Calculated properties

GGA-PBEsol run on NaNbO6SrTi (space group F-43m, no. 216) finished: volume = 12.0 Å3/atom
GGA-PBEsol run on Pb4Se2SnTe3 (space group R3m, no. 160), at 4 GPa finished: volume = 28.8 Å3/atom
GGA-PBEsol run on GaNiRu2Zr4 (space group R-3m, no. 166), -0.8% uniaxial strain along [0001] finished: volume = 17.0 Å3/atom
PET-OMat-S (machine-learned potential) run on Cd7SSe5Te (space group R3m, no. 160) finished: volume = 24.0 Å3/atom
r²SCAN+D3(BJ) run on 1T-TiS2 (space group P-3m1), +1% uniaxial strain along [0001] finished: volume = 19.2 Å3/atom; vs experimental value: unstrained TiS2 (P-3m1): volume = 18.96 Å³/atom (diffraction)
r²SCAN+rVV10 run on In2Pb2Po2S3 (space group P-3m1, no. 164), +1.6% biaxial strain in the (0001) plane finished: volume = 28.8 Å3/atom
GGA-PBEsol run on Sn3Tl5 (space group P4/mmm, no. 123) finished: volume = 28.0 Å3/atom
GGA-PBEsol run on C4Cr2NbTa (space group R-3m, no. 166), R-3m order with 40% unlike pairs finished: volume = 9.7 Å3/atom